Simulation summary

Compound  Symmetry  Case  Theory  Volume [Å³/atom]  expt.
Cu2NbTi  P4mm, #99  -  SevenNet-0 (machine-learned potential)  14.7  -
Co6MgGe3Si3  P-6m2, #187  -  PBE  12.5  -
Li5In3O4  C2/m, #12  -  PBE  15.2  -
C  Fd-3m, #227  -  LDA  5.6  volume 5.67 Å³/atom (323 K, diffraction)
Nb2Zr2HfN5  R3m, #160  at p = 8 GPa  PET-OMAD-S (machine-learned potential)  10.8  -
YScLa2O6  P4/mmm, #123  -  MACE-MPA-0 (machine-learned potential)  14.9  -
CSi3  R3m, #160  -  GFN1-xTB (tight binding)  16.3  -
Bi2Mg2Ba  P-3m1, #164  -  PBE  34.8  volume 33.63 Å³/atom (diffraction)
hexagonal-diamond Ge  P63/mmc, #194  -  LDA  22.8  Ge (Fd-3m): volume 22.63 Å³/atom (298 K, diffraction)
TiWO4  Cmmm, #65  -  PBE  11.1  -
ilmenite BiNaO3  -  -  SevenNet-l3i5 (machine-learned potential)  15.2  volume 14.30 Å³/atom (diffraction)
PbSb  I-4m2  -  PBE  31.7  -
TiZrHfSiO8  P2, #3  +1% isotropic strain within the (100) plane  LDA  11.7  -
CrTiC2  R-3m, #166  -1.2% strain applied along the [0001] axis  PBE  9.2  -
Ba2ScTaO6  P4/mmm  P4/mmm order with 67% unlike pairs  PBEsol  13.8  -
SnSi2  I-4m2, #119  -  GFN1-xTB (tight binding)  25.1  -
Fe2AlB2  Cmmm  -  PBE  9.2  volume 9.28 Å³/atom (diffraction)
NiRhHf4  F-43m, #216  -  PBE  18.8  -
As2Sn2O7  Fd-3m, #227  -  PBEsol  12.2  -
KNbSe3  R3m  -  PBE  28.0  -
AuCoFe2  P4/mmm, #123  -3% isotropic strain within the (110) plane  PBE  12.8  -
ZrHf3N4  C2/m, #12  -  PET-OMat-S (machine-learned potential)  11.8  -
In2Ga2PAs3  R3m  -  PET-OMat-S (machine-learned potential)  25.9  -
Mo2WTaSe8  P-6m2, #187  -  PBE+D3(BJ)  20.2  -